Calculated properties

monoclinic lanthanum yttrium sulfide LaYS₃ [P2₁/m, #11], (100) surface, 15.6 Å thick film | HSE06 | calculated smallest direct gap: 1.968 eV
Sr2IrCuO6 [I4/m], (100) surface, 10.6 Å film | r2SCAN (remark: not the ground state) | mean distance to the nearest neighbour: 2.009 Å | distance between the film's outermost nuclei: 10.10 Å | shortest distance between two atoms: 1.784 Å
cubic V-Cr-W compound V₃Cr₄W [Im3̄m, #229] | r2SCAN | volume: 12.6 Å³ per atom
cubic Hf-Fe-Rh-Al compound HfFeRhAl [F4̄3m, #216] | PBEsol+SOC | density of states within about 0.2 eV of the Fermi level: 0.107 states/eV per atom
tetragonal strontium titanium nitride SrTiN₂ [P4/nmm, #129], (100) surface, 9.6 Å thick film | HSE06 | calculated smallest direct gap: 2.568 eV; vs expt.: bulk SrTiN2 (P4/nmm): band gap = 1.63 eV (polycrystal, optical absorption edge)
orthorhombic hafnium titanium silicide HfTiSi₄ [Pmma, #51], neutral Vac_Si defect (site 1 of 4), 48-atom supercell, elemental reference states | PBEsol | formation energy: 0.91 eV
tetragonal Y-Pt-Zn-Al compound YPtZnAl₂ [I4mm, #107], (100) surface, 6.1 Å thick film | PBEsol (remark: doubtful) | density of states within about 0.2 eV of the Fermi level: 0.684 states/eV per atom
trigonal Rh-Co compound Rh₂Co [P3̄m1, #164] | HSE06 (remark: doubtful: it includes the strain energy of another functional's geometry) | formation energy: -0.05 eV per atom
monoclinic Ag-Al compound Ag₃Al [C2/m, #12] | PBEsol (remark: doubtful: it relaxed to a cell whose proportions differ from the given one's by over 8%) | density of states within about 0.2 eV of the Fermi level: 0.269 states/eV per atom
tetragonal barium calcium bismuth fluoride Ba₂Ca₄Bi₃F₂ [I4/mmm, #139], neutral Hᵢ defect, 33-atom supercell | r2SCAN | density of states within about 0.4 eV of the Fermi level: 0.429 states/eV per atom
Li9NS3 [Pm-3m] | B1WC | calculated widest gap near the Fermi level: 3.454 eV | calculated gap between filled and empty levels: 3.454 eV
PtAgF4 [Fmmm], Cd substituting for Ag, 1 in 4 | r2SCAN | substitution energy: -3.22 eV
MgZnS2 [Pmc21], (010) surface, 20.3 Å film | PET-OMAD-S+D3(BJ) (machine-learned potential) | surface energy: 0.82 J/m²
Nb2WAlC2 [P63mc], Sn substituting for Al, 1 in 8 | vdW-DF-cx (remark: doubtful: it includes the strain energy of another functional's geometry) | substitution energy: 0.80 eV
4Ha-TaSe₂, Sb_Ta defect (site 1 of 3), 1 out of 12 | r²SCAN+D3(BJ) | substitution energy: 3.78 eV
AgBi2F8 [C2/m], (110) surface, 10.5 Å film | HSE06 | work function: 7.10 eV
chalcopyrite AgAlSe₂ [I4̄2d, #122] | PBEsol | elastic constant C44: 23.03 GPa | Poisson's ratio (Hill average): 0.366 | longitudinal speed of sound in a polycrystal: 4.137 km/s | transverse speed of sound in a polycrystal: 1.902 km/s | elastic Debye temperature: 220.9 K
orthorhombic La-Cu-Ga compound La₂Cu₂Ga [Immm, #71], (100) surface, 6.4 Å thick film | r²SCAN+SOC | work function: 3.06 eV
Rb2SrZn2SeS3 [Cm] | PBEsol | formation energy: -1.24 eV per atom
rhombohedral HgGa₄Sb₄Te [R3m, #160], (112̄0) surface, 6.5 Å thick film | optPBE-vdW (remark: doubtful: it includes the strain energy of another functional's geometry) | surface energy: 0.46 J/m²
tetragonal Nb₄N₃, B_N defect (site 2 of 2), 1 out of 15 | PBEsol | density of states within about 0.4 eV of the Fermi level: 0.430 states/eV per atom
In2SnTeO8 [Cmmm], (010) surface, 7.0 Å film | PBEsol | surface energy: 0.47 J/m²
hexagonal magnesium mercury iodide MgHgI₂ [P6₃/mmc, #194] | HSE06 | formation energy: -0.94 eV per atom
MgZn4O5 [Immm], (010) surface, 8.5 Å film | r2SCAN | surface energy: 0.90 J/m²